Simulation summary

At the DFT-r2SCAN level, fcc platinum shows a bulk modulus of 273 GPa. Measurements on Pt (Fm-3m) find a bulk modulus of 276 GPa (fcc, 298 K, annealed). According to DFT-PBEsol, FeNi in Pmmn, no. 59 (lattice fixed to that of PdNi) (remark: doubtful) has a mean Fermi velocity of 2.720 10⁵ m/s. According to DFT (LDA), TiNbN2 in P4/mmm, no. 123 has a volume of 9.8 Å³/atom. According to DFT-r2SCAN, Sn2GeSe3 in P-3m1, no. 164 has a volume of 25.4 Å³/atom. At the DFT-PBEsol level, AuCuSn2 in P-3m1, no. 164 (+1.5% equibiaxial strain in (10-10)) shows a lattice constant c of 5.312 Å, a density of 10.07 g/cm³, a mean distance to the nearest neighbour of 2.685 Å, a shortest distance from Sn to its first shell of neighbours of 2.714 Å, a longest distance from Sn to its first shell of neighbours of 2.836 Å and a strain normal to the (10-10) plane of -1.778 %. As measured, unstrained AuCuSn2 (P-3m1) has a = 4.26, c = 5.269 Å (single crystal, X-ray diffraction). At the r²SCAN+D3(BJ) level, Al3PAs2 in P3m1, no. 156 shows a mean electron effective mass of 0.32 m_e. According to DFT-PBEsol, CoPd3GeSi3 in Pm, no. 6 has a formation energy of -0.58 eV/atom. At the PBE0@PBE level, HfZr2O6 in C2, no. 5 (uniaxial [100] strain of +1.2%) (remark: doubtful: the pseudopotential, basis or grid may have caused an error) shows a calculated smallest direct gap of 6.958 eV. At the DFT (LDA) level, Pb2SnI6 in P-3m1, no. 164 (+3% equibiaxial strain in (0001)) shows a lowest optical phonon at the zone centre (negative if imaginary) of 21.03 cm⁻¹. According to DFT-PBE, CuGeO2 in Cmc21 (-1% biaxial strain in the (001) plane) has a density of states within about 0.2 eV of the Fermi level of 0.321 states/eV per atom, an energy relative to the unstrained cell of 1.843 meV/atom and a mean in-plane stress, positive in tension of -2.298 GPa. According to DFT-PBE, HfZrTiN3 in P-6m2, no. 187 (-0.5% equibiaxial strain in (0001)) has a density of states within about 0.4 eV of the Fermi level of 0.308 states/eV per atom, an energy relative to the unstrained cell of 1.151 meV/atom and a mean in-plane stress, positive in tension of -3.041 GPa. According to DFT (LDA), tin in P4/nmm, no. 129 (uniaxial [001] strain of +2%) (remark: doubtful: it relaxed to a cell whose proportions differ from the given one's by over 8%) has a volume of 27.6 Å³/atom. When unstrained Sn (I41/amd) is measured, the volume is 27.06 Å³/atom (298 K, diffraction).